DFT results

WC run on ScAlAs2 (scandium aluminum arsenide) [No. 156] finished: calculated electronic band gap = 1.47 eV
optB88-vdW run on CuPtAsS2 [No. 36] finished: calculated electronic band gap = 0.00 eV
HSE06@PBE run on Li2HfF6 (lithium hafnium fluoride) [No. 162] finished: calculated electronic band gap = 10.10 eV
PBE0@PBE run on LiBiO3 [R-3c], at 2.5 GPa finished: calculated electronic band gap = 2.57 eV; vs experiment: LiBiO3 (Pccn) at ambient pressure: optical gap 1.8 eV (diffuse reflectance)
r2SCAN meta-GGA run on Ga5AlP6 (gallium aluminum phosphide) [No. 21], +1.2% (001) biaxial strain finished: calculated electronic band gap = 1.70 eV
HSE06 hybrid DFT run on NaNbS3 [R3c] finished: calculated electronic band gap = 1.39 eV
vdW-DF-C09 run on TiWSi4 [Amm2], -2% uniaxial strain along [100] finished: calculated electronic band gap = 0.00 eV
PW91 run on Li2Se (lithium selenide) [No. 225] finished: calculated electronic band gap = 3.32 eV
HSE06@PBE run on cubic BiAgCs2Br6, uniaxial [111] strain of -2.25%, laterally clamped finished: calculated electronic band gap = 1.97 eV; vs experiment: unstrained BiAgCs2Br6 (double perovskite, Fm-3m): band gap 1.95 eV (diffuse reflectance)
HSE06@PBE run on corundum-type Ta2Mg4O9 [No. 165], +2.4% (11-20) biaxial strain finished: calculated electronic band gap = 6.17 eV
DFT (PBEsol) run on Li2BiVO6 (lithium bismuth vanadium oxide) [No. 83], cell parameters taken from Li2BiNbO6 finished: calculated electronic band gap = 0.00 eV
r2SCAN meta-GGA run on HfZr3N4 (hafnium zirconium nitride) [No. 12] finished: calculated electronic band gap = 0.00 eV